Crystal  Space group  Case  Method  Remark  Result  experiment
Al8MoTi3  #44  neutral Ti vacancy (VTi) (site 1 of 3), 24-atom cell  DFT-PBE  -  density of electronic states g(E) within roughly 0.4 eV on either side of the Fermi level 0.514 states/eV per atom  -
Zn3CS  #155  neutral C interstitial (C_i), 30-atom cell  optB88-vdW  -  calculated largest gap near EF 0.753 eV; calculated energy gap between occupied and unoccupied states 0.753 eV  -
thortveitite-type Mg2P2O7  -  Ge at the P position (GeP), 16.7% Ge  DFT-PBEsol  -  total spin magnetic moment of the cell 1 Bohr magnetons; largest atomic spin magnetic moment 0.240 Bohr magnetons  -
1T-CrTe2  P-3m1  sheet, 5 layers  rev-vdW-DF2  -  calculated band gap 0.00 eV  -
Cu3Pt(110)  #47  6.5 Å film  SevenNet-l3i5 (machine-learned potential)  -  E_surf 1.39 J m-2  -
Ni2PtCoSi4  #11  -  DFT-PBE  -  density of electronic states g(E) within roughly 0.4 eV on either side of the Fermi level 0.307 states/eV per atom  -
Si2Ge2H  -  ultrathin sheet, with F for the outermost H  GLLB-SC  -  calculated band gap 0.93 eV  -
TaNi3  Pmmn  (001) surface, 9.0 Å film  SevenNet-l3i5 (machine-learned potential)  -  E_surf 2.24 J m-2  -
FeNi  -  (101)-cut slab, about 10 Å thick, with Mn for the outermost Fe  DFT-PBEsol  -  density of electronic states g(E) within roughly 0.2 eV on either side of the Fermi level 0.824 states/eV per atom; spin polarization near the Fermi level -33.35 %; largest atomic spin magnetic moment 3.256 Bohr magnetons  -
Al5Ta3  #47  neutral Al vacancy (VAl) (site 1 of 4), 32-atom cell, Ta-rich  DFT-PBEsol  -  energy of formation 2.10 eV  -
PtHfS4  #10  ultrathin sheet, 2 layers  rev-vdW-DF2  -  EA 5.20 eV  -
GeSSe  -  neutral Se-on-Ge antisite in a sheet, under -1% of biaxial strain in its plane, 36-atom cell  DFT (LDA)  doubtful  ionisation energy 5.83 eV  -
ZnCd2S2Se  #156  -  DFT-PBE  -  ΔEf -0.65 eV atom⁻¹  -
AuNa2(101)  #140  4.4 Å film  SevenNet-l3i5 (machine-learned potential)  -  E_surf 0.16 J m-2  -
ZrHf2S3Se3  #156  -  PET-OMat-S+D3(BJ) (machine-learned potential)  -  K0 41 GPa  -
CrSeTe  P3m1  neutral Se-on-Te antisite, 27-atom cell, from the pure elements  rev-vdW-DF2  -  energy of formation -0.39 eV  -
zinc blende SiGe  #216  -  PET-OMat-S (machine-learned potential)  -  K0 72 GPa  -
AlScP2  #156  -  PET-OMat-S+D3(BJ) (machine-learned potential)  -  ΔEf -0.68 eV atom⁻¹  -
CoRuSi2(001)  #4  9.1 Å film  DFT-r2SCAN  -  work function Φ 4.45 eV  -
VNbC  #156  -  TPSS  -  atomic volume 12.6 Å^3/atom  -
PtS2  #164  ultrathin sheet, 3 layers  DFT-HSE06  -  calculated band gap 1.11 eV  PtS2 (P-3m1): optical gap = 1.6 eV (nanostructure, 1 layer)
NbTiO4(001)  #14  7.6 Å film  DFT-PBE  -  density of electronic states g(E) within roughly 0.2 eV on either side of the Fermi level 0.375 states/eV per atom; spin polarization near the Fermi level 75.65 %  -
TiAsI  P3m1  sheet, 1 layer  HSEsol  -  calculated band gap 1.51 eV  -
Ge2SSe  #11  ultrathin sheet, 2 layers  WC  -  EA 3.85 eV  -
fluorite-type LaH2  Fm-3m  (110) surface, 7.9 Å film  revPBE+D3(BJ)  -  E_surf 1.20 J m-2  -
MoSnS2Se2  #8  ultrathin sheet, 2 layers  DFT-r2SCAN  doubtful: the k-mesh, or the interpolation on it, may be too coarse  density of electronic states g(E) within roughly 0.2 eV on either side of the Fermi level 0.274 states/eV per atom  -
GeSi4  #8  Al at the Si position (AlSi) (site 1 of 8), 1 in 24  DFT-PBEsol  doubtful: it includes the strain energy of another functional's geometry  energy of substitution 0.76 eV  -
InGaPAs  Pmc21  -  DFT-r2SCAN  -  atomic volume 24.1 Å^3/atom  -
ZrHf2Se3S2Te  -  ultrathin sheet  DFT (LDA)  doubtful: it includes the strain energy of another functional's geometry  enthalpy of mixing from the two-dimensional end members Hf2ZrS5Te and Hf2ZrSe5Te of the same structure type -2.739 meV/atom  -
InGaAl2As2Sb2  Pm  S substituting for Sb (next to 2 Al, 1 Ga and 1 In), under +1.2% of biaxial strain in the (001) plane (on the ordered crystal's own axes), 12.5% S  DFT (LDA)  -  calculated energy gap between occupied and unoccupied states 0.000 eV  -
ZnSn2MgO4  #123  -  RPBE  -  ΔEf -1.08 eV atom⁻¹  -
SnZnBeGeP4(100)  #82  8.1 Å film  PET-OMAD-S (machine-learned potential)  -  E_surf 0.99 J m-2  -